Simulation summary

## La7In intermetallic [Fm-3m]
r2SCAN results
plasma frequency: 3.10 eV
RMS Fermi velocity: 3.24 ×10⁵ m/s
bulk resistivity × electron mean free path: 17.5 ×10⁻¹⁶ Ω m²

## MgCu2Au6 intermetallic [C2/m]
r2SCAN results
worst-axis ρ0λ: 13.6 ×10⁻¹⁶ Ω m²

## PdAu2Ga4 intermetallic [C2/m]
r2SCAN results
electron occupation of the 4p subshell per gallium atom: 2.0
EF-referenced center of mass of the occupied Ga 4p partial DOS: -3.76 eV

## ScZn5 intermetallic [C2/m]
r2SCAN results
enthalpy of formation: -0.24 eV/atom

## RbK2GaI4 [P2/m]
r2SCAN+rVV10 results
enthalpy of formation: -1.32 eV/atom

## C10H6Br2O2S3 [P-1]
r2SCAN+rVV10 results
volume: 13.4 Å^3/atom
experiment: volume = 13.64 Å³/atom (100 K, diffraction)

## RhPd5In6 intermetallic [Cmmm]
r2SCAN results
partial DOS of Rh 4d states at EF per eV and Rh atom: 0.71
partial DOS of Pd 4d states at EF per eV and Pd atom: 0.22
partial DOS of In 5s states at EF per eV and In atom: 0.065
partial DOS of In 5p states at EF per eV and In atom: 0.29

## half-Heusler VRuSb [F-43m]
r2SCAN results
conduction-band density-of-states effective mass: 1.2 mₑ
conduction-band effective DOS at 300 K: 3.2e+19 cm^-3
energy distance from the lowest conduction band to the next: 0.89 eV
hole effective mass mh*: 0.87 mₑ
mh* (DOS): 3.4 mₑ
valence-band effective DOS at 300 K: 1.6e+20 cm^-3

## iron gold chromium sulfide (FeAu2CrS4) [P-3m1]
r2SCAN results
site-averaged Fe spin moment (incl. induced contributions): 1.03 Bohr magnetons
site-averaged Cr spin moment (incl. induced contributions): 2.89 Bohr magnetons

## Ag3In(PO4)2 [C2/m]
r2SCAN results
electron occupation of the 3p subshell per phosphorus atom: 1.1
band center ε_3p − E_VBM of occupied P states: -6.04 eV
electron occupation of the 2p subshell per oxygen atom: 5.0
band center ε_2p − E_VBM of occupied O states: -3.81 eV

## Ca2NiIr3 intermetallic [R-3m]
r2SCAN results
magnitude of the Ir spin magnetic moment with spin-orbit coupling: 0.09 Bohr magnetons
total ms (with SOC): 0.23 μB per formula unit

## Y3Co4B4N3 [I4/mmm]
r2SCAN results
unscreened free-electron (Drude) plasma energy: 2.30 eV
smallest eigenvalue of the unscreened plasma frequency tensor: 1.48 eV
first (lowest) plasmon energy: 14.40 eV
total solar absorptance of an opaque surface: 50 %
T_lum (film thickness 10 nm): 31 %
hyperbolic spectral bandwidth Δ(ħω): 0.00 eV